Calculated properties

Cd1 S2 Se2 Zn3 in P3m1, trigonal by PET-OMat-S+D3(BJ) (machine-learned potential) → Hill-averaged shear modulus GH 24.84 GPa, modulus of elasticity (Hill average) 65.89 GPa, single-crystal elastic constant C11 94.38 GPa, single-crystal elastic constant C12 48.05 GPa, single-crystal elastic constant C13 40.90 GPa, single-crystal elastic constant C33 122.9 GPa
CdZn3S4 in P3m1, (11-20) surface, 7.8 Å film by PBE+D3(BJ) → E_vac − E_CBM 3.49 eV
pyrite-type nickel disulfide in Pa-3, cubic by PBEsol → cell length a 5.521 angstrom, crystallographic density Dx 4.848 g/cm3, nearest-neighbor distance averaged over all atoms 2.164 angstrom, shortest interatomic distance 2.086 angstrom; vs expt.: a = 5.675 Å (synchrotron powder XRD), density = 4.47 g/cm³ (vaesite, from X-ray cell)
zinc-blende aluminum arsenide in F-43m, cubic, neutral Al vacancy (V(Al)), arsenic-rich, 32 atoms/cell by PBE → E_form 3.10 eV
zirconia (ZrO2) in Pca2_1, orthorhombic, (100) facet, thickness t = 10.5 Å by PBEsol → IP 7.35 eV
Hf1 N3 Ti1 V1 in Imm2, orthorhombic by PET-OMat-S (machine-learned potential) → Hill-averaged shear modulus GH 127.2 GPa, modulus of elasticity (Hill average) 326.4 GPa, isotropic Poisson ratio (VRH) 0.283, polycrystalline longitudinal elastic wave velocity vl 6.968 km/s, speed of sound (shear waves, polycrystal) 3.833 km/s, ΘD (elastic) 586.4 K
Na6MgO4 in P63mc, N substituting for O (6-fold site), 1 in 16 by r²SCAN → theoretical HOMO-LUMO gap 1.117 eV
Al18 Ta4 Ti1 W1 in Cmmm, orthorhombic by rev-vdW-DF2 (remark: doubtful: it includes the strain energy of another functional's geometry) → enthalpy of mixing ΔH_mix from the Fmmm end members TiTa2Al9 and WTa2Al9 -6.470 meV/atom
Ga5 In2 P7 in Imm2, orthorhombic by r2SCAN+D3(BJ)-ATM → theoretical largest energy gap near the Fermi level 1.632 eV, theoretical HOMO-LUMO gap 1.632 eV
Co1 Sc1 Te1 in F-43m, cubic by PBEsol → volume per atom 17.7 Å³ per atom
aluminum monoselenide (AlSe), 2D form by PBE → theoretical Eg 2.02 eV
Al1 Mg1 O4 Sc1(11-20) in R3m, rhombohedral, thickness t = 6.5 Å by PBEsol → E_vac − E_CBM 2.16 eV
nickel germanide (NiGe), (100) thin film, approx. thickness 8 Å, Si instead of the outermost Ge by LDA (remark: doubtful) → N(E) within ~0.2 eV of EF 0.582 states/eV per atom
Cd3SSe2 in P-3m1 by optB88-vdW (remark: doubtful: it includes the strain energy of another functional's geometry) → formation energy per atom -0.57 eV atom⁻¹
sodium magnesium fluoride (NaMgF3) in Pnma, orthorhombic, (001) facet, thickness t = 8.0 Å by rev-vdW-DF2 (remark: doubtful: it includes the strain energy of another functional's geometry) → surface energy σ 0.73 J m⁻²
2H-aluminum phosphide by PBEsol → volume per atom 20.5 Å³ per atom